Simulation summary

[r2SCAN+rVV10] Mg4ZnSe5 in I-4, (132) facet: surface energy = 0.62 J/m²
[Boltzmann equation in r2SCAN] BaSr3O4 in Pm-3m: share of the lattice thermal conductivity that is tunnelling between modes in r2SCAN at 300 K = 7.61 %, ratio of the best direction's lattice thermal conductivity to the worst's at 300 K by the Boltzmann equation in r2SCAN = 1.00, lattice thermal conductivity in its worst direction at 300 K by the Boltzmann equation in r2SCAN = 4.01 W/(m K), mean width of the phonons, as a share of their frequency, in r2SCAN at 300 K = 5.7 %, mean lattice thermal conductivity at 300 K by the Boltzmann equation in r2SCAN = 4.01 W/(m K)
[r²SCAN] Sr2Ag3Al in Cm: volume = 25.4 Å³ per atom
[r²SCAN] Hf2Ta2C3 in C2/m: density = 13.48 g/cm³, cohesive energy = 8.24 eV/atom, states at Fermi level = 0.28 per eV per atom
[r²SCAN] Sc2In2S in R-3m: redness a* less yellowness b* = -8.9
[Boltzmann equation in the hybrid HSE06] SrMg(CO3)2 in R-3, temperature: 300: mean lattice thermal conductivity at 300 K by the Boltzmann equation in HSE06 = 2.96 W/(m K), lattice thermal conductivity in its worst direction at 300 K by the Boltzmann equation in HSE06 = 2.45 W/(m K), ratio of the best direction's lattice thermal conductivity to the worst's at 300 K by the Boltzmann equation in HSE06 = 1.31, mean width of the phonons, as a share of their frequency, at 300 K by the Boltzmann equation in HSE06 = 3.93 %, share of the lattice thermal conductivity that is tunnelling between modes at 300 K by the Boltzmann equation in HSE06 = 12.41 %
[r²SCAN] NdPd2Sn2 in P4/nmm, (112) facet: work function = 4.06 eV
[HSE] CaSc2O4 in Pnma: volume = 11.7 Å³ per atom; vs observed: volume = 11.80 Å³/atom (diffraction)